Computed values

With PBE+D3(BJ), we obtain for Ta substituting for W in WMoS2Se2 (P3m1) (1 in 4) a lattice constant a of 3.240 Å, a lattice constant c of 12.27 Å, a mean distance from the doped site to its 6 nearest neighbours of 2.497 Å and a change in volume per atom of 0.524 %.

Calculations on ordered Cs0.5K0.5Pt2Se3 (R3m) with DFT-LDA (remark: doubtful: it includes the strain energy of another functional's geometry) yield a formation energy of -0.62 eV per atom.

Calculations on a nanosheet of berndtite (SnS2) (P-3m1) (N = 5 layers) with PBE0@PBE yield an ionization potential of 7.56 eV. In experiments on SnS2 (P-3m1), the ionisation energy is 6.54 eV.

With GGA-PBE, we obtain for Ni1 Pt5 Si3(010) (Amm2) (d_slab = 16.9 Å) a work function of 5.19 eV.

With r²SCAN+D3(BJ), we obtain for neutral Nb on the Mo site (NbMo) (site 2 of 3) in Mo3 Nb1 S8 (Pmm2) (24-atom supercell) (remark: doubtful) a density of states within about 0.4 eV of the Fermi level of 0.338 states/eV per atom.

With r²SCAN, we obtain for the (001) surface of eta-AuSn4 (Ccce) (9.8 Å film) a density of states within about 0.2 eV of the Fermi level of 0.397 states/eV per atom.

With HSE, we obtain for a nanosheet of graphite (C) (P63/mmc) (N = 2 layers) (remark: doubtful) a work function of 4.33 eV. Experimentally, C (graphene, P63/mmc) has a work function of 4.6 eV (monolayer).

Calculations on rock-salt AgCl(110) (Fm-3m) (d_slab = 15.4 Å) with PW91 (remark: doubtful: it includes the strain energy of another functional's geometry) yield a surface energy of 0.27 J/m².

Calculations on the (11-20) surface of AlBN2 (P3m1) (4.3 Å film) with PBE0@PBE yield a theoretical band gap of 3.92 eV.

Calculations on Ge1 Si1 Ti1(110) (F222) (d_slab = 8.4 Å) with r²SCAN (remark: doubtful: it includes the strain energy of another functional's geometry) yield a surface energy of 1.96 J/m².

Calculations on the (11-20) surface of MgZnO2 (P3m1) (9.8 Å film) with DFT-LDA (remark: doubtful: it includes the strain energy of another functional's geometry) yield a surface energy of 1.36 J/m².

Calculations on a (100) film of GaAlO3 (about 12 Å thick (on the ordered crystal's own axes), with Sc for the outermost Al) with GGA-PBEsol yield an ionization potential of 6.55 eV.

Calculations on Co4 Ni1 Y1 (Cmmm) with revPBE yield a density of states within about 0.4 eV of the Fermi level of 1.278 states/eV per atom, a spin polarisation near the Fermi level of -64.20 % and a largest spin moment on one atom of 1.564 μB.

Calculations on Co1 Cu1 Ge1 Si1(010) (Pmn21) (d_slab = 11.3 Å) with GGA-PBE yield a surface energy of 1.40 J/m².

Calculations on the (100) surface of CaNiGeH (P4/nmm) (5.9 Å film) with GGA-PBE yield a work function of 3.24 eV.

With HSE06@PBE, we obtain for the (010) surface of Sr3P4 (Fdd2) (4.3 Å film) an ionization potential of 3.59 eV.

Calculations on a nanosheet of ordered In0.75Ga0.25Se0.75S0.25 (Pm) (N = 2 layers) with PBE+D3(BJ) yield a mean distance to the nearest neighbour of 2.542 Å, a height between the outermost atoms of 13.57 Å and a mean spacing of the layers of 8.175 Å.

With revTPSS, we obtain for a neutral missing Al atom (VAl) in ordered Rb0.5K0.5AlF4 (Cmmm) (24 atoms per supercell, pure elements as reference) (remark: doubtful: it includes the strain energy of another functional's geometry) a formation energy of 16.45 eV.

With GGA-PBE, we obtain for Se7 Ta1 Te1 V1 (P1) a density of states within about 0.4 eV of the Fermi level of 0.317 states/eV per atom, a spin polarisation near the Fermi level of 5.08 %, a largest spin moment on one atom of 0.454 μB and an energy of mixing from TaVTe8 and TaVSe8 in the P422 structure of 0.283 meV/atom.

With PBEsol+D3, we obtain for a sheet of BiSbTe3 (P21/m) (2 layers) an ionization potential of 4.83 eV.

Calculations on ZnCd2WN4 (Pc) with GLLB-SC yield a hole mass (harmonic mean over directions) of 1.388 m_e.

With GGA-PBE, we obtain for ordered Sr0.5Ca0.5TiO3(100) (I-42m) (d_slab = 8.1 Å) (remark: doubtful: it includes the strain energy of another functional's geometry) a surface energy of 0.94 J/m².

With r²SCAN, we obtain for the (11-20) surface of Y2C electride (R-3m) (8.9 Å film) a surface energy of 1.44 J/m².

Calculations on Ir1 O8 Ru3 (P2/m) with DFT-LDA yield a mean distance from Ru to its 6 nearest neighbours of 1.947 Å.

With GGA-PBE, we obtain for the (110) surface of rock-salt RbBr (Fm-3m) (14.9 Å film) a surface energy of 0.19 J/m².

With GGA-PBEsol, we obtain for a nanosheet of Br1 F1 N2 Ti2 (Pmm2) (N = 2 layers) (remark: doubtful) an ionization potential of 6.54 eV.

Calculations on a neutral Si-on-Co antisite (site 2 of 2) in Co3NiSi8 (I4/mmm) (24-atom cell) with DFT-LDA yield a density of states within about 0.4 eV of the Fermi level of 0.276 states/eV per atom.

With GGA-PBEsol, we obtain for a (0001) film of Y2O3 (about 10 Å thick, with Sc for the outermost Y) an ionization potential of 5.01 eV.

With GGA-PBE, we obtain for Au2 Cu1 Sn3 (P-31m) a density of states within about 0.4 eV of the Fermi level of 0.375 states/eV per atom.

Calculations on N2 O1 Si1 Ti1(010) (Cc) (d_slab = 11.6 Å) with r²SCAN yield an ionization potential of 5.37 eV.

Calculations on Bi1 S2 Sb3 Te4(010) (Cm) (d_slab = 8.3 Å) with HSE03 yield an electron affinity of 3.95 eV.

With GGA-PBEsol, we obtain for a substitutional Pb impurity (PbSn) in beta-Sn (x_Pb = 12.5%) a density of states within about 0.4 eV of the Fermi level of 0.505 states/eV per atom.